* YNi4B (space group P6/mmm), +3.6% biaxial strain in the (10-10) plane: rev-vdW-DF2 calculated band gap 0.00 eV [measured: unstrained YNi4B (P6/mmm): band gap = 0 eV (a metal, no gap)]
* TiVO4 (space group Imm2): DFT-PBE volume 11.4 Å³/atom
* SrAl2Te4 (space group I422), on the lattice of BaAl2Te4: DFT-PBEsol shear modulus (Hill average) 12.83 GPa, Young's modulus (Hill average) 31.69 GPa, elastic constant C11 26.64 GPa, elastic constant C12 14.51 GPa, elastic constant C13 10.87 GPa
* GeGa2S4 (space group R-3m): DFT (LDA) formation energy -0.62 eV/atom
* Cu4SnAs10 (space group R3m): MACE-MPA-0 (machine-learned potential) volume 22.9 Å³/atom
* Ta2WS6 (space group Cm), +2% biaxial strain in the (001) plane, other dimensions held: PBE+D3(BJ) density of states within about 0.2 eV of the Fermi level 0.542 states/eV per atom, energy relative to the unstrained cell 11.71 meV/atom, mean in-plane stress, positive in tension 5.147 GPa
* Cu2AgSn (space group Fm-3m): DFT (LDA) density of states within about 0.2 eV of the Fermi level 0.220 states/eV per atom, mean Fermi velocity 11.99 10⁵ m/s
* Co3In2Te2 (space group R-3m), spins ferromagnetic: DFT-PBE density of states within about 0.4 eV of the Fermi level 0.906 states/eV per atom, spin polarisation near the Fermi level -40.98 %, largest spin moment on one atom 0.803 μB
* NiCo2O4 (space group Fd-3m): DFT-r2SCAN volume 9.2 Å³/atom
* FePb2TaO6 (space group Fm-3m): PET-OMat-S (machine-learned potential) (remark: not the ground state) lowest optical phonon at the zone centre (negative if imaginary) -49.16 cm⁻¹
* TiWO5 (space group Amm2), under biaxial strain of -1.2% in the (001) plane: PET-OMAD-S (machine-learned potential) volume 12.7 Å³/atom
* ScGe2SbSe5 (space group P3m1): rev-vdW-DF2 (remark: doubtful) electron effective mass 0.57 m_e
* FeCo2Pd2 (space group I4/mmm): DFT-PBE density of states within about 0.2 eV of the Fermi level 0.855 states/eV per atom, spin polarisation near the Fermi level -67.74 %, largest spin moment on one atom 2.706 μB
* In3P2As (space group Imm2): GFN1-xTB (tight binding) bulk modulus 62 GPa
* V6Ir7Ga8Al8 (space group I4mm): DFT-PBE volume 15.3 Å³/atom
* TaWMoP3 (space group Cm): vdW-DF-cx volume 14.9 Å³/atom